Computed values

1. B20 FeSi, substitutional Co impurity at the Fe site, 1 in 16: r²SCAN (remark: doubtful: the cells may be in different spin or electronic states, so their differences needn't come from the stated change) a 4.433 Å, mean dopant–neighbour distance over the 13 closest atoms 2.533 Å, atomic volume change ΔΩ/Ω_0 1.950 %
2. AgCl (space group P6_3mc), (10-10) face, 7.3 Å film: GGA-PBE theoretical energy band gap 1.49 eV [measured: bulk AgCl (NaCl-type, Fm-3m): band gap 3.25 eV (single crystal, indirect, optical absorption)]
3. IrNiGeSi (space group Pmc21), (010) surface, 11.8 Å film: r²SCAN (remark: doubtful) electronic DOS in a window of about ±0.2 eV centered on the Fermi energy 0.311 states/eV per atom
4. orthorhombic LaLuO3, (001) face, 11.6 Å film: MACE-MPA-0 (machine-learned potential) surface energy 1.19 J m-2
5. In5Al2GaTe8 (space group C2): LDA conduction-band effective mass 0.33 m0
6. Si3C (space group R3m): GGA-PBEsol electronic DOS in a window of about ±0.4 eV centered on the Fermi energy 0.253 states/eV per atom
7. CsCl-type MgRh (space group Pm-3m): rVV10 Fermi velocity averaged over the Fermi surface 5.924 10⁵ m/s
8. Si3CGe2 (space group P3m1), (11-20) surface, 7.2 Å film: LDA average nearest-neighbor distance 2.125 Å, vertical distance between the film's topmost and bottommost nuclei 6.759 Å, min. internuclear distance 1.809 Å
9. CdSnF6 (space group R-3), substitutional In impurity at the Cd site, 1 in 4: GGA-PBEsol theoretical maximum bandgap in the neighbourhood of the Fermi energy 3.325 eV, theoretical HOMO-LUMO energy gap ΔE_HL 0.000 eV
10. Mg2GeSnN4 (space group Pc): GGA-PBE V/N 13.2 Å^3/atom
11. SnGe5Se6 (space group Pm), neutral native Se interstitial, 24-atom cell, from the pure elements: optB86b-vdW (remark: doubtful: it includes the strain energy of another functional's geometry) energy of formation 2.35 eV
12. ordered Mg0.5Zn0.5O (space group P3m1), substitutional Ag impurity at the Zn site, 1 in 9: r2SCANh theoretical maximum bandgap in the neighbourhood of the Fermi energy 2.083 eV, theoretical HOMO-LUMO energy gap ΔE_HL 0.000 eV, total spin moment per cell 1 μB, maximum local spin moment 0.282 μB [measured: Mg0.5Zn0.5O (alloy, P63mc): band gap 4.5 eV (film)]